1. BaO₈SeV₂ in Pnma: r2SCAN atomization energy per atom 5.36 eV/atom
2. Cs₂Hg₃S₄ in Ibam, geometry optimized at the r²SCAN+rVV10 level: G₀W₀@PBE calculated minimum direct band gap 3.03 eV; vs observed: band gap = 2.81 eV (direct)
3. CaO₃Pt in Cmcm: r2SCAN0 shear modulus (isotropic average) 90.5 GPa, orientation-averaged Young's modulus 234 GPa, isotropic Poisson's ratio 0.290, C11 421 GPa, C12 109 GPa, C13 73.2 GPa
4. rock-salt HRb: HSE06 calculated E_g 3.91 eV; vs observed: band gap = 4.91 eV (powder, optical transmission)
5. hauerite (MnS₂) in Pa3̄: r2SCAN unit-cell parameter a 6.056 angstrom; vs observed: a = 6.096 Å (C2 (pyrite type))
6. LaB4 in P4/mbm: revPBE+D3 unit-cell parameter a 7.230 angstrom, unit-cell parameter c 4.144 angstrom; vs observed: a = 7.324, c = 4.181 Å
7. zinc-blende CuF: HSEsol unit-cell parameter a 4.778 angstrom
8. YbFe2O4 in R-3m: RPBE volume per atom 12.9 Å³/atom; vs observed: volume = 12.33 Å³/atom (diffraction)
9. alpha-MnMoO₄ in C2/m: vdW-DF3-opt2 (remark: in its own antiferromagnetic order) magnetic moment 0.00 μB/atom
10. ilmenite BiNaO₃: HSE06 calculated minimum direct band gap 2.83 eV
11. CoSc₂ in I4/mcm: optB86b-vdW magnetic moment 0.00 μB/atom
12. S₃TaTl in Pnma: revPBE (remark: it relaxed far from the starting structure) ΔE_f -0.77 eV/atom
13. rock-salt BrLi in Fm3̄m: B3LYP electronic part of the relative permittivity (ε_el) 3.12; vs observed: electronic permittivity = 3.17
14. wolframite-type MgO₄W: LAK compression modulus 152 GPa; vs observed: bulk modulus = 160 GPa (wolframite, powder, high-pressure x-ray diffraction)
15. vacancy-ordered double perovskite Cs2SnBr6 in Fm-3m: HSE06 calculated minimum direct band gap 2.71 eV
16. perovskite F₃KNi: LAK shear modulus (isotropic average) 45.8 GPa, orientation-averaged Young's modulus 118 GPa, isotropic Poisson's ratio 0.287, C11 171 GPa, C12 53.2 GPa, C13 53.2 GPa; vs observed: shear modulus = 45.6 GPa (VRH average of elastic constants of Rousseau et al.), Poisson's ratio = 0.273 (cubic perovskite, 298 K, Hill average of measured single-crystal elastic constants, ultrasonic pulse)
17. rock-salt SmTe in Fm3̄m, 4f electrons not frozen in the core, structure relaxed with r2SCAN+U: LC-ωPBE calculated E_g 5.38 eV; vs observed: band gap = 0.63 eV
18. covellite CuS in P63/mmc: B3LYP volume per atom 18.2 Å³/atom; vs observed: volume = 16.82 Å³/atom (55 K, diffraction)
19. 1T-Se₂Zr, geometry optimized at the r²SCAN+rVV10 level: CAM-B3LYP calculated E_g 3.47 eV; vs observed: optical gap = 1.2 eV (C6 (CdI2 type), 298 K)
20. ε-FeSi: rev-vdW-DF2 ΔE_f -0.51 eV/atom; vs observed: formation enthalpy = -80.4 kJ/mol, or -0.417 eV/atom (298 K)
21. monoclinic LaO₄P: PBE+D3 C33 174 GPa, C44 45.2 GPa, C66 44.7 GPa
22. ErFeO₃ orthoferrite: revPBE+D3 (remark: 4f levels left out) calculated E_g 0.62 eV; vs observed: ErFeO3 (Pnma): band gap = 2.1 eV (nanostructure)
23. CHf₂In MAX phase in P6₃/mmc: r2SCAN+rVV10 volume per atom 17.4 Å³/atom
24. Ba₃Er₂P₄S₁₆ in Pbcn: vdW-DF2 ΔE_f -1.26 eV/atom
25. Cs₂CuNbSe₄ in Fddd: BEEF-vdW unit-cell parameter a 5.880 angstrom, b-axis lattice constant 15.079 angstrom, unit-cell parameter c 26.385 angstrom; vs observed: a = 5.804, b = 14.486, c = 25.418 Å (293 K, X-ray diffraction, on the paper's own axes)
26. Bi₂Ge₃O₉ in P6₃/m: SCAN C33 74.5 GPa, C44 30.4 GPa, C66 44.9 GPa
27. B₂₁W₅ in P6₃/m: LAK compression modulus 289 GPa
28. Na2Ti6O13 in C2/m, on the r2SCAN structure: an optimally tuned hybrid calculated E_g 5.12 eV; vs observed: band gap = 3.5 eV (powder)
29. Br₅RbSn₂ in I4/mcm: HSE06 calculated E_g 3.14 eV; vs observed: band gap = 3.08 eV (powder, diffuse reflectance)
30. paraguanajuatite (Bi₂Se₃): PBEsol ΔE_f -0.38 eV/atom; vs observed: formation enthalpy = -139 kJ/mol (at 298 K, by electromotive force measurements)
31. KO₁₀V₄ in Cmcm: PBE (remark: in its own antiferromagnetic order) magnetic moment 0.00 μB/atom
32. Tl6SeI4 in P4/mnc: r2SCAN+rVV10, corrected for spin-orbit coupling ΔE_f -0.58 eV/atom; vs observed: formation enthalpy = -609.7 kJ/mol (298 K, EMF)